Simulation summary

Within DFT-PBEsol, rock-salt SnTe (Fm-3m) is found to have a longitudinal wave speed cL in a polycrystal of 3.678 km/s, an isotropic aggregate VS of 2.173 km/s and an elastic Debye temperature θD of 228.4 K. Experiment gives it a longitudinal speed of sound of 3005 m/s, a transverse speed of sound of 1838 m/s and a Debye temperature of 150 K (rock salt, 300 K).
NiGeAs (F-43m) was studied in SevenNet-0 (machine-learned potential), where its longitudinal wave speed cL in a polycrystal equals 4.412 km/s, its isotropic aggregate VS equals 1.520 km/s and its elastic Debye temperature θD equals 202.5 K.
Within PET-OMat-S (machine-learned potential), YPd3 (Pm-3m) (cell parameters taken from YAl3) is found to have a longitudinal wave speed cL in a polycrystal of 3.711 km/s, an isotropic aggregate VS of 1.971 km/s and an elastic Debye temperature θD of 244.1 K. In the lab, unstrained YPd3 (Pm-3m) shows a Debye temperature of 312 K (polycrystal, calorimetric, low-temperature specific heat).
Cs2AgAlF6 (Fm-3m) was studied in MACE-MPA-0 (machine-learned potential), where its longitudinal wave speed cL in a polycrystal equals 3.321 km/s, its isotropic aggregate VS equals 1.440 km/s and its elastic Debye temperature θD equals 187.1 K.
Within SevenNet-l3i5 (machine-learned potential), CdSe (Fm-3m) is found to have a longitudinal wave speed cL in a polycrystal of 3.881 km/s, an isotropic aggregate VS of 2.014 km/s and an elastic Debye temperature θD of 233.4 K. Measurements on CdSe (P63mc) find a longitudinal speed of sound of 3.86 km/s (single crystal, 300 K, piezoelectrically active mode), a transverse speed of sound of 1.54 km/s (single crystal, 300 K, piezoelectrically active shear mode) and a Debye temperature of 181.7 K (at 0 K).
Within MACE-MPA-0 (machine-learned potential), LiBa2ReO6 (Fm-3m) (on the lattice of LiSr2ReO6) is found to have a longitudinal wave speed cL in a polycrystal of 5.394 km/s, an isotropic aggregate VS of 2.792 km/s and an elastic Debye temperature θD of 401.0 K.
niobium mononitride (NbN) (P63mc) was studied in DFT-PBE, where its longitudinal wave speed cL in a polycrystal equals 6.598 km/s, its isotropic aggregate VS equals 2.719 km/s and its elastic Debye temperature θD equals 387.2 K. Experimentally, NbN (hexagonal epsilon-NbN, P63/mmc) has a longitudinal speed of sound of 8.77 km/s (ceramic, 300 K, ultrasonic interferometry), a transverse speed of sound of 4.91 km/s (ceramic, 300 K, ultrasonic interferometry) and a Debye temperature of 738 K (ceramic, 300 K, from elastic constants, ultrasonic interferometry).
cesium zinc trifluoride (CsZnF3) (Pm-3m) was studied in PET-MAD-S 1.6 (machine-learned potential), where its longitudinal wave speed cL in a polycrystal equals 4.663 km/s, its isotropic aggregate VS equals 2.501 km/s and its elastic Debye temperature θD equals 337.5 K.
IrCu3N (Pm-3m) was studied in SevenNet-0 (machine-learned potential), where its longitudinal wave speed cL in a polycrystal equals 4.767 km/s, its isotropic aggregate VS equals 2.012 km/s and its elastic Debye temperature θD equals 297.3 K.
sodium niobium oxide (NaNbO3) (Pm-3m) was studied in MACE-MPA-0 (machine-learned potential), where its longitudinal wave speed cL in a polycrystal equals 8.427 km/s, its isotropic aggregate VS equals 4.709 km/s and its elastic Debye temperature θD equals 665.8 K.
Within SevenNet-0 (machine-learned potential), barium chloride (BaCl2) (Fm-3m) (cell parameters taken from SrCl2) is found to have a longitudinal wave speed cL in a polycrystal of 4.398 km/s, an isotropic aggregate VS of 1.798 km/s and an elastic Debye temperature θD of 196.7 K.
Within SevenNet-l3i5 (machine-learned potential), Y2Mn2O7 (Fd-3m) is found to have a longitudinal wave speed cL in a polycrystal of 7.621 km/s, an isotropic aggregate VS of 4.167 km/s and an elastic Debye temperature θD of 611.9 K.